DFT results

Neutral V_N (6-fold site) in TaZr5C2N4 (#187) (48-atom cell, from the pure elements) was studied in PET-OMAD-S (machine-learned potential), where its E_f equals 3.3 eV.

orthorhombic copper germanium selenide was studied in r2SCAN+rVV10, where its mean density of states in a window of roughly ±0.4 eV centred on EF equals 0.172 states/eV per atom.

AgPdZr4 (#123) was studied in PBEsol, where its C33 equals 143.8 GPa, its C44 equals 71.38 GPa, its polycrystalline Poisson's ratio ν (Hill average) equals 0.329, its polycrystalline longitudinal sound velocity equals 4.839 km s⁻¹, its transverse acoustic velocity vT in polycrystalline form equals 2.444 km s⁻¹ and its Debye temperature from elastic wave velocities equals 300.5 K.

V3C2 (R-3c) was studied in PET-OMat-S (machine-learned potential), where its bulk elastic modulus equals 249 GPa.

Ni_Sb (3-fold site) in Sb4Te3 (#166) (1 in 16) was studied in TM (remark: doubtful: it includes the strain energy of another functional's geometry), where its energy of substitution equals 1.0 eV.

Within PBEsol, Na_Sr in SrO2 (strontium peroxide) (#63) (1 in 16) is found to have an energy of substitution of 3.9 eV.

Neutral V_Au (site 4 of 7) in InAu14Pd (#38) (32-atom cell, from the pure elements) was studied in PBEsol, where its E_f equals 0.5 eV.

Within HSE06, the (010) surface of TiVO4 (P21/m) (5.5 Å film) is found to have a surface energy σ of 0.4 J/m^2.

Within r2SCAN, ZrHf3Mg3(0001) surface (#176) (7.4 Å film) is found to have a mean density of states in a window of roughly ±0.2 eV centred on EF of 0.929 states/eV per atom.

CuCoMgO3 (#31) was studied in BEEF-vdW (remark: doubtful: it includes the strain energy of another functional's geometry), where its enthalpy of formation equals -1.3 eV/atom.

Within r2SCAN, C_O (site 3 of 3) in Ta2O5 (tantalum pentoxide) (#59) (5% C) is found to have a total spin magnetic moment of the cell of 0.000 μB and a maximum spin magnetic moment on a single atom of 0.027 μB.

Within r2SCAN, a neutral Zn vacancy (site 2 of 4) in Zn7Ga3 (P-1) (30-atom cell) is found to have a mean radial shift ⟨Δr⟩ of the defect's first neighbours (negative if inward) of -0.099 Å and a maximum change in position of a host atom of 0.239 Å.

Within PET-OMat-S (machine-learned potential), Li2KAs (#166) is found to have a bulk elastic modulus of 20 GPa.

Neutral S_i in Mo2S3Te (#10) (24-atom cell, from the pure elements) was studied in r2SCAN+D3(BJ) (remark: doubtful: the cell, or its vacuum, may be too small for this result), where its E_f equals 1.2 eV.

Ga3P2As (C2/m) was studied in HISS+SOC, where its theoretical minimum direct band gap equals 1.959 eV.

Within SevenNet-0 (machine-learned potential), Li_Cu (next to 10 Cu and 2 In) in InCu7 (#225) (1 in 28) is found to have an energy of substitution of -0.4 eV.

The (11-20) surface of TiS (titanium monosulfide) (#194) (4.8 Å film) was studied in HSE06, where its mean density of states in a window of roughly ±0.2 eV centred on EF equals 0.375 states/eV per atom.

Within r2SCAN, Ca_Rb in AuKRbSb (#11) (1 in 8) (remark: doubtful) is found to have a total spin magnetic moment of the cell of 0.000 μB and a maximum spin magnetic moment on a single atom of 0.000 μB.

Within Stillinger-Weber (force field), Hg2CdS3 (#9) is found to have a Debye temperature from elastic wave velocities of 237.4 K.

IrFeLaSi2(100) surface (#119) (8.1 Å film) was studied in r2SCAN, where its magnetic moment per atom equals 0.4 μB per atom.

Within HSE06, AgTaS2(10-10) surface (#194) (5.7 Å film) is found to have a theoretical band gap of 0.0 eV.

CaH2PbO2Br2 (#8) was studied in HSE06, where its theoretical max. energy gap near EF equals 4.201 eV and its theoretical ε(lowest unoccupied) − ε(highest occupied) equals 4.201 eV.

Within HSE06, the (100) surface of Cs2TlCl5 (I4mm) (7.7 Å film) is found to have a valence band maximum below the vacuum level of 8.0 eV.

Ag_Zn (next to 2 Ge and 1 Zn) in Zn3La2Ge (#25) (1 in 12) was studied in HSE06, where its mean density of states in a window of roughly ±0.4 eV centred on EF equals 0.618 states/eV per atom.

S_F (2-fold site) in CrRb2F5 (#123) (1 in 20) was studied in r2SCAN, where its total spin magnetic moment of the cell equals 1 μB and its maximum spin magnetic moment on a single atom equals 2.513 μB.

Within r2SCAN+rVV10, Cu3Ba2O5(010) surface (#71) (3.9 Å film) is found to have a work function φ of 2.9 eV.

When La2I5 (P21/m) is measured, the volume is 39.52 Å³/atom (293 K, diffraction). La2I5 (#11) was studied in r2SCAN, where its atomic volume equals 42 Å^3/atom.

Within r2SCAN+D3(BJ), FrKCl2 (R-3m) is found to have an enthalpy of formation of -2.2 eV/atom.

Within r2SCAN+D3(BJ), Br_Se (site 5 of 5) in Hf4S2Se5Te (#6) (1 in 10) (remark: doubtful) is found to have a total spin magnetic moment of the cell of 0.052 μB and a maximum spin magnetic moment on a single atom of 0.013 μB.

Neutral V_Al (site 1 of 3) in Al8AgY2 (#123) (33-atom cell) was studied in r2SCAN, where its mean density of states in a window of roughly ±0.4 eV centred on EF equals 0.321 states/eV per atom.

Within HSEsol, a slab cut parallel to the (11-20) plane of InAu4Sc2Mg (about 12 Å thick ({110} on the underlying cubic axes), with Al for the outermost In) is found to have a work function φ of 4.0 eV.

A neutral Si vacancy (site 4 of 7) in Sn5Si7 (Pmm2) (24-atom cell, Sn-rich) was studied in rev-vdW-DF2 (remark: doubtful: it includes the strain energy of another functional's geometry), where its E_f equals 2.0 eV.